Task: estimate the DFT-PBEsol result for HgSnGePAs (Pm).
Answer: lowest Γ-point phonon frequency excluding acoustic modes (imaginary reported as negative) 32.47 1/cm

Q: What does hybrid DFT (HSE06) give for tetragonal NpRh2Ge2 (No. 139) (+1.5% biaxial strain in the (110) plane)?
A: The net spin moment is 0.85 Bohr magnetons per atom.

Q: What does hybrid DFT (HSE06) give for monoclinic Ag2HgSiS3Te (No. 8) (+2% biaxial strain in the (010) plane, other dimensions held)?
A: The mean nearest-neighbour (NN) spacing is 2.366 Å, the smallest first-neighbour distance of silicon is 2.139 Å and the longest Si bond length in the first coordination shell is 2.145 Å.

Task: estimate the DFT-PBEsol result for rhombohedral Fe2CoPd3Ni2 (No. 160).
Answer: DOS within ~0.2 eV of EF 1.005 states/eV per atom, spin polarization near EF -59.62 % and maximum local spin moment 2.826 μB

Q: What does DFT (r2SCAN) give for monoclinic Cd2Sn2SiO8 (No. 12) (at 5 GPa)?
A: The longest Sn bond length in the first coordination shell is 2.265 Å and the (V − V0)/V0 is -4.547 %.

Task: estimate the DFT (r2SCAN) result for layered perovskite strontium pyroniobate (No. 36) (-2% uniaxial strain along [100]).
Answer: lattice parameter a 3.885 Å, b 27.00 Å, unit cell dimension c 5.813 Å, ρ 5.153 g cm⁻³, mean nearest-neighbour (NN) spacing 2.005 Å and smallest first-neighbour distance of strontium 2.461 Å
In the lab, Sr2Nb2O7 (Cmc21) shows a = 3.933, b = 26.726, c = 5.683 Å (diffraction, on the paper's own axes). In the lab, unstrained Sr2Nb2O7 (Cmc21) shows a density of 5.206 g/cm³ (from XRD lattice parameters).

Q: What does PET-OMat-S (machine-learned potential) give for cubic iron chromium sulfide (FeCr2S4) (No. 227) (+0.5% uniaxial strain along [001])?
A: The ΔE vs. the undeformed cell is 0.108 meV per atom and the axial stress under uniaxial loading (tensile positive) is 0.403 GPa.

Q: What does DFT (r2SCAN) give for monoclinic K3Ba6SbAs2O3 (No. 12)?
A: The electron band mass is 0.22 mₑ.

Q: What does r²SCAN+rVV10 give for monoclinic ThZrTiO6 (No. 8) (+1.6% uniaxial strain along [100]) (remark: doubtful)?
A: The electron band mass is 3.86 mₑ.

Q: What does hybrid DFT (HSE06) give for trigonal Hf4WSe5Te5 (No. 156)?
A: The theoretical energy gap is 0.00 eV.

Q: What does WC give for orthorhombic Zr2TiCo2Si3 (No. 36) (+2% biaxial strain in the (001) plane, other dimensions held)?
A: The DOS within ~0.4 eV of EF is 0.811 states/eV per atom.

Task: estimate the DFT (r2SCAN) result for tetragonal LaRhTl4Si2 (No. 123).
Answer: ρ 9.644 g cm⁻³, mean nearest-neighbour (NN) spacing 2.756 Å, lattice parameter a 4.657 Å, unit cell dimension c 8.855 Å and average distance from the Tl site to its 9 nearest neighbors 3.086 Å